r2SCAN predicts that Na2Co2Al2O7 in P-31m has a magnetic moment per atom of 0.00 μB per atom.

HSE06 predicts that Ta4NbAs2P3 in P63/mmc has a calculated band-gap energy of 0.00 eV.

r²SCAN+rVV10 predicts that BaP4 in I-4m2 has a magnetic moment per atom of 0.00 μB per atom.

r2SCAN predicts that RaBaPb2O6 in Imm2 has a heat of formation of -1.88 eV per atom.

r²SCAN+rVV10 predicts that KBiTe2 in R-3m has a calculated density of 5.75 g/cm³ and an energy of cohesion of 2.85 eV per atom.

r2SCAN predicts that ScOsGaAl in P4/nmm has a heat of formation of -0.49 eV per atom.

r2SCAN predicts that LuOs2Ge2 in I4/mmm has a cell volume per atom of 17.4 Å³/atom.

r2SCAN predicts that Na2InNbO2 in P-6m2 has a calculated density of 5.28 g/cm³, an energy of cohesion of 4.36 eV per atom and a N(EF) of 0.12 per eV per atom.

r2SCAN predicts that B2O3 in Fmm2 has a heat of formation of -2.50 eV per atom. Experimentally, B2O3 (phase not stated) has a formation enthalpy of -1272.8 kJ/mol (298 K).

G0W0 from r²SCAN gives Na2Te in Fm-3m a calculated difference between the direct and fundamental G0W0 band gaps without excitonic effects of 0.00 eV.

r2SCAN predicts that LiLuO2 in I41/amd has a calculated density of 7.50 g/cm³ and an energy of cohesion of 6.07 eV per atom.

r²SCAN+rVV10 gives CsTl2BrF2 in P63/mmc a heat of formation of -1.88 eV per atom.

HSE06 predicts that Pd3Se4Cl2 in C2/m has a calculated minimum direct energy gap of 1.46 eV.

r2SCAN predicts that LiGdO2 in P21/c has a calculated density of 5.99 g/cm³ and an energy of cohesion of 5.88 eV per atom.

r²SCAN+D4 predicts that GeAsS in P-3m1 has a cell volume per atom of 21.5 Å³/atom.

HSE06 gives MgZn3Te4 in Pmn21 a calculated minimum direct energy gap of 2.50 eV. Experimentally, MgZn3Te4 (alloy, F-43m) has a band gap of 2.4 eV (UV-vis-NIR transmittance).

an optimally tuned hybrid (PBE-based) gives GeSi2O6 in I-42d a tuned short-range exact-exchange admixture of 36.1 % and a spread Ω of the Wannier function used in the optimal tuning of 1.34 Å².

r2SCAN predicts that NaYAsBr in P4/mmm has a modulus of rigidity of 29 GPa and a Young's modulus (Y) of 71 GPa.

HSE06 gives Pd3S4Br2 in C2/m a calculated band-gap energy of 1.15 eV.

r²SCAN+rVV10 gives TaO2I in Cmcm a calculated density of 7.41 g/cm³, a decomposition energy (negative if stable) of -22 meV/atom and an energy of cohesion of 6.25 eV per atom.

r2SCAN predicts that EuNi4Cu in P6/mmm has a magnetic moment per atom of 0.85 μB per atom.

r²SCAN0 gives NaMgF3 (sodium magnesium trifluoride) in R-3c a cell volume per atom of 11.1 Å³/atom. Experiment gives NaMgF3 (Pnma) a volume of 11.16 Å³/atom (75 K, diffraction).

PBE gives HoRu2Ge2 in I4/mmm a B0 of 138 GPa.

r2SCAN predicts that SrRuRhZn3 in P6/mmm has a cell volume per atom of 17.7 Å³/atom.